| Crystal | Space group | Case | Theory | Calculated bandgap energy [eV] | measured |
|---|---|---|---|---|---|
| KBa3Al5SiO12Te | P2 | - | HSE06 | 3.44 | - |
| sodium yttrium copper oxide (NaY₂CuO₄) | P3̄m1, No. 164 | - | HSE06 | 4.17 | - |
| hexagonal La₂O₃ | - | - | r2SCAN | 4.23 | band gap 6.0 eV (approximate) |
| gold gallium sulfide (AuGaS₂) | Ibam, No. 72 | - | HSE06+D3 | 1.32 | - |
| yttrium bismuth vanadium oxide (YBiV₂O₈) | I4̄m2, No. 119 | - | HSE06 | 4.05 | Bi0.5Y0.5VO4 (alloy, I41/amd): band gap 2.7 eV (diffuse reflectance onset) |
| NaMg23ON7F24 | P4mm | - | HSE06 | 4.99 | - |
| Hf₃O₅F₂ | P1̄, No. 2 | - | HSE06 | 6.49 | - |
| Hf2O2SeS | P21 | - | HSE06 | 3.64 | - |
| ZnAl₆As₄Se₄ | I4̄2m, No. 121 | - | HSE06 | 2.50 | - |
| GeNCl | R3m, No. 160 | - | HSE06 | 2.04 | - |
| KBaInP2 | Pbcm | - | HSE06 | 1.76 | - |
| Ca5Ga6O14 | Cmc21 | - | HSE06 | 4.91 | - |
| Cd₄TiO₂F₈ | P4/nmm, No. 129 | - | HSE06+D3 | 2.94 | - |
| Cu₂BeSiSeS₃ | Pc, No. 7 | - | HSE06 | 3.17 | - |
| AgAuInGaO₄ | P2/m, No. 10 | - | HSE06 | 1.43 | - |
| barium hafnium selenide (Ba₂HfSe₄) | Cmce, No. 64 | - | HSE06 | 1.79 | - |
| Mg7Be8Al2Si15P32 | P-4 | - | LAK | 1.87 | - |
| strontium indium selenide (Sr₃In₄Se₅) | P3̄m1, No. 164 | - | HSE06 | 1.21 | - |
| rubidium zinc oxide (Rb₂ZnO₂) | Ibam, No. 72 | - | HSE06 | 3.71 | - |
| half-Heusler HfIrAs | F-43m | - | HSE06 | 0.18 | - |
| LaTh₂ON₃ | Pnma, No. 62 | - | HSE06 | 1.87 | - |
| VBO4 | I-4 | - | GW (G0W0@r²SCAN) | 5.30 | - |
| HgCd3S4 | P-43m | - | HSE06 | 1.66 | - |
| scandium hafnium oxide (Sc₄Hf₃O₁₂) | P1̄, No. 2 | - | PBEsol | 4.19 | - |
| LiCd8Be6AlTe16 | P-4 | - | HSE06 | 2.31 | - |
| InZr2S3 | P-6m2 | - | r2SCAN | 0.00 | - |
| Ag₂GeTeO₆ | R3, No. 146 | start: HSE06 | G0W0@HSE06 with spin-orbit coupling | 2.78 | - |
| Ge₂TeSe | R3m, No. 160 | - | HSE06 | 0.37 | - |
| Ca₃TeSeS | P3m1, No. 156 | - | HSE06 | 2.16 | - |
| RbK₂NaMg₆Sn₂O₁₂ | Cmcm, No. 63 | - | HSE06 | 5.11 | - |
| hafnium nickel antimonide (Hf₃Ni₃Sb₄) | I4̄3d, No. 220 | - | HSE06 | 0.77 | - |
| chalcopyrite AgAlS2 | I-42d | - | HSE06 | 3.17 | band gap 3.13 eV (chalcopyrite) |